Simulation summary

When an atomically thin sheet of SnPtS2Se2 is calculated with GLLB-SC, the mh* (harmonic average over directions) is 0.445 m_0.
When CsLiTeO4 (I-4) is calculated with r2SCAN meta-GGA, the mh* (harmonic average over directions) is 2.696 m_0.
When orthorhombic ordered CsPbBr1.5I1.5 (Cmmm) is calculated with DFT (PBEsol), the mh* (harmonic average over directions) is 0.150 m_0, the polycrystalline shear modulus in the Voigt-Reuss-Hill approximation is 7.10 GPa, the Young's modulus (Voigt–Reuss–Hill average) is 18.81 GPa, the Poisson's ratio (Voigt–Reuss–Hill average) is 0.325 and the longitudinal acoustic velocity (polycrystalline average) is 2.383 km s⁻¹.
We ran DFT (PBEsol) on ScYAl2O6 (P4/mmm) and found that its mh* (harmonic average over directions) is 0.681 m_0.
When orthorhombic AlPb2TaO6 (Amm2) is calculated with r2SCAN+rVV10, the mh* (harmonic average over directions) is 0.494 m_0.
We ran rev-vdW-DF2 on Ba2YNbO6 (Fm-3m) (-2% biaxial strain in the (111) plane) and found that its mh* (harmonic average over directions) is 1.331 m_0, its strain energy is 10.41 meV atom⁻¹ and its mean in-plane normal stress in the tension-positive convention is -5.515 GPa.
When trigonal ordered Cd0.5Zn0.5S (P3m1) is calculated with GLLB-SC, the mh* (harmonic average over directions) is 0.525 m_0.
We ran r2SCAN+rVV10 on trigonal ZrHf2S4Se2 (P3m1) (+1% biaxial strain in the (0001) plane) and found that its mh* (harmonic average over directions) is 0.406 m_0.
When MgB2H8 (P42nm) (-1% biaxial strain in the (100) plane) is calculated with DFT-LDA, the mh* (harmonic average over directions) is 1.935 m_0.
We ran DFT (PBEsol) on trigonal ordered Mg0.5Zn0.5O (P3m1) (+1.5% uniaxial strain along [0001], other dimensions held) and found that its mh* (harmonic average over directions) is 0.985 m_0, its strain energy is 1.285 meV atom⁻¹ and its uniaxial stress (+ tensile, − compressive) is 2.651 GPa.
We ran DFT (PBE) on tetragonal MgLa2O4 (I4/mmm) and found that its mh* (harmonic average over directions) is 1.838 m_0.
When 2H-WSe2 (P63/mmc) is calculated with PBE+D3(BJ), the mh* (harmonic average over directions) is 0.825 m_0. In experiments on WSe2 (1H monolayer, P63/mmc), the hole mass is 0.42 m_e (monolayer, doped, scanning SET compressibility).